NbWAl (P-6m2) by GGA-PBE => volume 16.9 Å^3/atom
α-quartz GeO2 (P3221) by r2SCAN meta-GGA => volume 13.6 Å^3/atom [lab value: volume 13.54 Å³/atom (298 K, diffraction)]
AlInN2 (No. 123), under 3 GPa by GGA-PBE (remark: doubtful) => conduction-band effective mass 0.19 m_0
In3AlP2Sb2 (No. 160), +1% uniaxial deformation along [11-20] by SevenNet-l3i5+D3(BJ) (machine-learned potential) => strain energy Es 0.453 meV per atom, σ (uniaxial, tension positive) 0.518 GPa
MgZn3S4 (No. 221), under 5 GPa by PBE+D3(BJ) => computed band gap 0.00 eV [lab value: Zn0.75Mg0.25S (alloy, P63mc): band gap 3.95 eV (film, 300 K, optical transmission)]
InB3N2As2 (No. 160) by GGA-PBE => near-Fermi-level density of states (DOS, window half-width ≈ 0.2 eV) 0.085 states/eV per atom
H2TaNbO6 (No. 148) by WC => volume 8.9 Å^3/atom
MgCo2O3 (Immm) by PBE+U => magnetic moment per atom 0.00 Bohr magnetons per atom